compound  space group  system  functional  remark  result  measured
CuAlSi2O6  No. 15  Ge_Al defect, 1 in 4  PBEsol  -  cell spin magnetic moment 1 μB; largest single-site spin moment (m_max) 0.278 μB  -
WN  No. 194  -  PBE  -  V/N 10.1 Å³/atom  WN (P-6m2): volume = 10.23 Å³/atom (diffraction)
pyrite-type CuSe2  -  -  MACE-MPA-0 (machine-learned potential)  -  V/N 19.7 Å³/atom  CuSe2 (Pnnm): volume = 19.43 Å³/atom (diffraction)
Al6PAs3Sb2  No. 8  neutral Vac_Al defect (site 2 of 6), 36-atom cell, from the pure elements  PBE  -  E_form 3.47 eV  -
InVC2  No. 186  -  PET-OMat-S (machine-learned potential)  without LO-TO splitting  top zone-centre optical mode 872 1/cm  -
Al2PAs  R3m  (11-20) surface, 17.7 Å film  LDA  -  calculated lowest direct bandgap 1.370 eV  -
B4N3P  R-3m  sheet, 3 layers  PBE+D3(BJ)  -  energy of cleavage 0.31 J/m2  -
(0001) rhombohedral Sb surface  No. 166  11.0 Å film  LDA  -  density of states within about 0.2 eV of the Fermi energy 0.086 states/eV per atom  -
YSc4N5  C2/m  -  revTPSS  doubtful: it includes the strain energy of another functional's geometry  formation energy per atom -1.93 eV per atom  -
Mn2BiAs  No. 187  -  PBEsol  -  lattice constant a 3.791 Å; c-axis length 5.827 Å; D_calc 9.015 g/cc; ⟨d_NN⟩ 2.581 Å; shortest nearest-neighbor distance 2.528 Å  -
M'-YTaO4  -  N_O defect (4-fold site), 1 in 16  r2SCAN  doubtful: it includes the strain energy of another functional's geometry  energy of substitution 5.31 eV  -
(010) ordered Cd0.5Zn0.5O surface  No. 8  5.1 Å film  PBEsol  -  γ_surf 0.90 J/m2  -
ordered W0.5Mo0.5Te2  No. 6  -  vdW-DF-cx  -  density of states within about 0.4 eV of the Fermi energy 0.334 states/eV per atom  -
In2AlGaS6  No. 1  -  r2SCAN  -  V/N 24.6 Å³/atom  -
SrPbZrTiO6  Pmm2  -  B3LYP  -  calculated energy band gap 4.01 eV  -
(001) Co surface  No. 225  12.1 Å film  PBEsol  -  magnetic moment per atom 1.70 μB/atom  -
ordered AlTe0.5Se0.5  -  two-dimensional (2D) nanosheet  r2SCAN  -  electron affinity χ 3.66 eV  -
(111) cubic SrF2 surface  No. 225  16.6 Å film  PBEsol+D3(BJ)  -  ionization potential (IP) 7.40 eV  SrF2 (Fm-3m): ionisation energy = 10.96 eV (printed as work function, Fermi energy plus half the gap)
(11-20) ordered Sc0.5Ga0.5N surface  No. 156  5.0 Å film  PET-OMat-S (machine-learned potential)  -  γ_surf 1.41 J/m2  -
Sn2Ge2AsS2Cl  Pm  -  rev-vdW-DF2  -  V/N 24.3 Å³/atom  -
TaNb  P21/m  -  PBEsol  -  shortest nearest-neighbor distance 2.813 Å  -
Nb2CSn MAX phase  -  neutral Vac_C defect, 32-atom cell, from the pure elements  SCAN  doubtful: it includes the strain energy of another functional's geometry  E_form 1.90 eV  -
Bi3Sb3Se4Te5  -  neutral Se_Te defect (site 5 of 5) in a sheet, 30-atom cell, from the pure elements  LAK  doubtful: it includes the strain energy of another functional's geometry  E_form -0.41 eV  -
TiZr2N3  No. 164  neutral Vac_N defect (next to 6 Zr), 24-atom cell, from the pure elements  MACE-MPA-0 (machine-learned potential)  -  E_form 3.09 eV  -